Within r2SCAN, trigonal InNb2Sc3B8Sb (P3m1, no. 156) is found to have a magnetic moment per atom of 0.00 Bohr magnetons per atom. The (010) surface plane of orthorhombic IrRhO4 (Cmmm, no. 65) was studied in r2SCAN, where its surface energy per unit area equals 1.43 J/m². UZrC2 (I41/amd) was studied in r2SCAN, where its atomic volume equals 14.3 Å³ per atom. Within HSE06, monoclinic AgIrS2O8 (C2/m, no. 12) is found to have a computed energy band gap of 3.63 eV. Within r2SCAN, triclinic W4O13 (P1, no. 1) is found to have a bulk modulus B of 104 GPa. The (210) surface plane of tetragonal Ga4InRh4Li (P4/m, no. 83) was studied in r2SCAN+rVV10, where its workfunction equals 3.89 eV. trigonal Sc10C5Sb4HF (P3m1, no. 156) was studied in r2SCAN, where its bulk modulus B equals 110 GPa. Within r2SCAN+rVV10, CuCrP2S6 (P21/c) is found to have an atomic volume of 19.7 Å³ per atom. Measurements on CuCrP2S6 (Pc) find a volume of 19.53 Å³/atom (diffraction). Within r2SCAN, the neutral V_{Ru} defect in tetragonal RuMg2F6 (P42/mnm, no. 136) (remark: unsure) is found to have a M_tot(with vacancy) − M_tot(pristine) of 0.00 μB. The (112) surface of Na2S·5H2O (Cmcm) was studied in r2SCAN, where its surface energy per unit area equals 0.33 J/m². Within PBEsol, monoclinic Ba4Ge3O10 (C2/c, no. 15) is found to have a ρ of 5.46 g/cm3 and a ΔE vs. competing phases of 35 meV per atom. The (110) surface plane of tetragonal SnSrAs2 (I4/mcm, no. 140) was studied in r2SCAN+rVV10, where its surface energy per unit area equals 0.67 J/m². In2W2O7 (Pbam) was studied in r2SCAN, where its ρ equals 7.04 g/cm3 and its cohesive energy (E_coh) equals 5.60 eV atom⁻¹. monoclinic Ni4Ge3As (Pm, no. 6) was studied in PBEsol, where its magnetic moment per atom equals 0.00 Bohr magnetons per atom. Within r2SCAN, the neutral V_{Li} defect in monoclinic MnLi31O8SeCl15 (P2, no. 3) is found to have a vacancy formation energy of the least electronegative element of 2.67 eV and a M_tot(with vacancy) − M_tot(pristine) of -1 μB. tetragonal Pt3Sc4Ba2Sb4S2 (P-4m2, no. 115) was studied in r2SCAN, where its atomic volume equals 25.0 Å³ per atom. Within r2SCAN, trigonal Be3ZnKAsTe3 (P3m1, no. 156) is found to have a shear modulus of 31 GPa and an E of 76 GPa. The (100) surface plane of orthorhombic Ge4TeSe3 (Pmn21, no. 31) was studied in r2SCAN+rVV10 (remark: the crystal distorts in a learned potential), where its CBM depth below vacuum (semi-local functional) equals 3.88 eV and its E_vac − E_VBM (semilocal DFT) equals 4.56 eV. Within r2SCAN+rVV10, monoclinic CsKSH2Se (P21/m, no. 11) is found to have an atomic volume of 27.7 Å³ per atom. Within r2SCAN+U, monoclinic GeV2O6 (C2/m, no. 12) is found to have a maximum on-site magnetic moment of 0.77 μB, a magnetization of 0.00 T and an energy gain of the FM state over the most stable alternative spin configuration of -0.8 meV per magnetic atom. Within HSE06, tetragonal Al2CdGeAs4 (I-4, no. 82) is found to have a computed E_g^dir of 1.14 eV. Within r2SCAN, trigonal V5MnCoN7 (P3m1, no. 156) is found to have an atomic volume of 8.5 Å³ per atom. Within r2SCAN, trigonal CrMgO4 (P3121, no. 152) is found to have a magnetic moment per atom of 0.00 Bohr magnetons per atom. Within HSE06, triclinic Mo5WLi12O24 (P1, no. 1) is found to have a computed E_g^dir of 6.20 eV and a ρ of 3.29 g/cm3.